Simulation summary

hexagonal YSi₂, -1% uniaxial deformation along [0001]
functional: HSE06
electronic DOS in a window of about ±0.2 eV centered on the Fermi energy: 0.546 states/eV per atom
avg. Fermi velocity v_F: 7.537 10⁵ m/s
energy difference ΔE with respect to the unstrained lattice: 0.659 meV atom⁻¹
axial stress under uniaxial loading (tensile positive): -1.463 GPa

Ru₂NiSi₂ (I4mm, tetragonal)
functional: v2-sregTM
remark: doubtful: the average over energy may be far from the value at the Fermi level itself, and can even change the other way
electronic DOS in a window of about ±0.2 eV centered on the Fermi energy: 0.770 states/eV per atom

Ni5SnAs2 (Immm)
functional: PBEsol+SOC
electronic DOS in a window of about ±0.2 eV centered on the Fermi energy: 0.681 states/eV per atom

Au2In4Sn (I4mm)
functional: PBEsol
electronic DOS in a window of about ±0.2 eV centered on the Fermi energy: 0.424 states/eV per atom

Co₇Ge (Pmm2, orthorhombic)
functional: r2SCAN
electronic DOS in a window of about ±0.2 eV centered on the Fermi energy: 0.746 states/eV per atom
spin polarization P close to the Fermi level: -58.29 %
largest local magnetic moment (spin contribution): 1.870 μ_B

Mn₃Sn (P6₃/mmc, hexagonal), under +1.2% shear between [0001] and [1-100]
functional: PBEsol
electronic DOS in a window of about ±0.2 eV centered on the Fermi energy: 1.044 states/eV per atom
spin polarization P close to the Fermi level: 23.26 %
largest local magnetic moment (spin contribution): 1.660 μ_B
energy difference ΔE with respect to the unstrained lattice: 0.401 meV atom⁻¹
τ: 0.775 GPa
observed: unstrained Mn3Sn (P63/mmc): ordered moment 3 μB (for Mn, by neutron diffraction)

TaAs (Fm-3m)
functional: HSE06
electronic DOS in a window of about ±0.2 eV centered on the Fermi energy: 0.659 states/eV per atom
avg. Fermi velocity v_F: 7.263 10⁵ m/s
arithmetic mean of the Voigt and Reuss shear moduli: 61.01 GPa
E_Hill: 163.9 GPa
C11: 421.3 GPa
C12: 51.05 GPa

2H-NbS₂, +1.5% [1-100] uniaxial strain, lateral dimensions fixed
functional: rev-vdW-DF2
electronic DOS in a window of about ±0.2 eV centered on the Fermi energy: 0.928 states/eV per atom
energy difference ΔE with respect to the unstrained lattice: 2.154 meV atom⁻¹
axial stress under uniaxial loading (tensile positive): 2.629 GPa